HfZr2TiSe8 in P2/m, ε_biax = +1% in the (100) plane; rev-vdW-DF2; V/N 24 Å³ per atom
wurtzite boron monophosphide in P6_3mc, +1.5% uniaxial deformation along [11-20]; GFN1-xTB (tight binding) (remark: without LO-TO splitting); highest Γ-point phonon frequency 783 cm⁻¹; vs expt.: unstrained BP (zinc blende, F-43m): highest zone-centre phonon 794 cm⁻¹ (300 K, Raman scattering)
pyrite-type ruthenium disulphide, ε_biax = +1.5% in the (001) plane, all other strains zero; HSE06@PBE; calculated minimum direct band gap 2.096 eV; vs expt.: unstrained RuS2 (Pa-3): smallest direct gap 1.85 eV
SnSi3C2Ge2 in Pmm2, +0.75% uniaxial deformation along [010]; PBE; DOS within ~0.2 eV of EF 0.332 states/eV per atom
B2 TiRu in Pm-3m; PET-OMat-S (machine-learned potential); polycrystalline longitudinal sound velocity 6.442 km/s; aggregate shear-wave velocity VS 3.581 km/s; θD from elastic constants 485.6 K
K3Cd2Cl7 in I4/mmm, ε_biax = -1.5% in the (100) plane; PBE; lattice parameter c 25.57 Å; ρ 2.764 g/cm^3; mean nearest-neighbour distance 2.754 Å; minimum distance from Cd to its nearest neighbors 2.542 Å; largest Cd–ligand distance in the first coordination shell 2.670 Å; strain perpendicular to the (100) plane 0.969 %
CdMn2Te3 in P3m1, -1% uniaxial deformation along [0001]; HSE06; largest local spin magnetic moment μ_spin 4.427 μ_B
wurtzite aluminium nitride, -4.5% uniaxial deformation along [11-20]; SevenNet-l3i5 (machine-learned potential); V/N 10 Å³ per atom; vs expt.: unstrained AlN (P63mc): volume 10.43 Å³/atom (diffraction)